{"formula": "Zn2NiCoSc2", "sg": "Pmna, no. 53", "xc": "PBEsol", "volume per atom [Å³ per atom]": 14.4}
{"formula": "Ag4CuBr5", "sg": "R3m", "xc": "LDA", "volume per atom [Å³ per atom]": 25.5}
{"formula": "BiSnAg", "sg": "I4mm, no. 107", "xc": "LDA", "volume per atom [Å³ per atom]": 23.9}
{"formula": "CdPbTe2", "sg": "P3m1, no. 156", "xc": "PET-MAD-S 1.6 (machine-learned potential)", "volume per atom [Å³ per atom]": 40.9}
{"formula": "PtZr2S2Se4", "sg": "P3m1, no. 156", "xc": "r2SCAN+rVV10", "volume per atom [Å³ per atom]": 23.2}
{"formula": "Ni2Cu7", "sg": "Immm", "xc": "r2SCAN", "volume per atom [Å³ per atom]": 11.2}
{"formula": "Hf4ZrIr5", "sg": "P4/mmm", "xc": "r2SCAN", "volume per atom [Å³ per atom]": 17.3}
{"formula": "GeSe", "sg": "P63/mmc", "case": "-2.4% biaxial strain in the (10-10) plane", "xc": "HSE06", "volume per atom [Å³ per atom]": 21.9, "measured": "unstrained GeSe (Pnma): volume = 22.91 Å³/atom (diffraction)"}
{"formula": "NiIrCrTa", "sg": "Pmmm, no. 47", "xc": "PET-OMat-S (machine-learned potential)", "volume per atom [Å³ per atom]": 13.8}
{"formula": "RhLuNaSb", "sg": "F-43m, no. 216", "xc": "PET-MAD-S 1.6 (machine-learned potential)", "volume per atom [Å³ per atom]": 19.1}
{"formula": "Al4CuIrBa2", "sg": "Amm2, no. 38", "case": "(100) in-plane biaxial strain of -1.2%", "xc": "PBEsol", "volume per atom [Å³ per atom]": 22.7}
{"formula": "Al2Rh3Mo", "sg": "P4/mmm, no. 123", "xc": "PBEsol", "volume per atom [Å³ per atom]": 13.5}